## CuBiSCl2 in Cmcm, no. 63
HSEsol results
computed band gap: 1.62 eV
expt.: optical gap 1.25 eV (at an unstated temperature, by diffuse reflectance, on a polycrystalline sample)

## R-niobium pentoxide in C2/m, no. 12, (110) surface, film 7.3 angstroms in thickness
LAK results
computed band gap: 3.22 eV
expt.: bulk Nb2O5 (U3O8 type): band gap 3.3 eV

## ordered Ga0.4Al0.6 in C2/m, no. 12
SevenNet-l3i5 (machine-learned potential) results
average volume per atom: 17.4 Å^3/atom

## lanthanum tritelluride (LaTe3) in Cmcm, no. 63, two-dimensional structure, 2 monolayers
PBE+D3(BJ) results
workfunction: 4.99 eV
expt.: LaTe3 (Cmcm): work function 4.7 eV (film, 20 nm, (010) face, Kelvin probe force microscopy immediately after exfoliation)

## SnGeSb4Te8 in C2/m, no. 12
PET-MAD-S 1.6 (machine-learned potential) results
remark: doubtful: it includes the strain energy of another functional's geometry
ΔEf: -0.14 eV atom⁻¹

## ZrOSe in P2_13, no. 198, (001) surface, film 8.7 angstroms in thickness
PBE results
conduction band minimum below the vacuum level: 3.15 eV

## Ga4TeSe2S in P3m1, no. 156
PBE+D3(BJ) results
lattice constant a: 3.823 angstrom
c: 15.87 angstrom

## AlN in Cmc21, Cd substituting for Al, under +3% of biaxial strain in the (10-10) plane, 6.25% Cd
PBEsol results
net spin magnetisation per cell: 0.999 Bohr magnetons
highest spin moment of any atom: 0.150 Bohr magnetons

## Al4PAs3 in R3m, Se substituting for P, 1 in 4
r²SCAN results
substitution energy: 0.76 eV

## ordered Ge0.5Si0.5O2 in Cmmm, no. 65, (010) surface, film 12.4 angstroms in thickness
r²SCAN results
conduction band minimum below the vacuum level: 5.57 eV

## VNbO4 in Imm2, no. 44, (100) surface, film 4.0 angstroms in thickness
PBE results
average nearest-neighbor distance ⟨dNN⟩: 1.843 angstrom
vertical distance between the film's topmost and bottommost nuclei: 2.399 angstrom
min. internuclear distance: 1.825 angstrom

## gamma-gallium selenide in R3m, no. 160, two-dimensional structure, 3 monolayers
HSE06@PBE results
computed min. direct gap: 1.949 eV
expt.: GaSe (R3m): band gap 2.3 eV (film, doped, 3 layers, 77 K, Scanning tunnelling spectroscopy)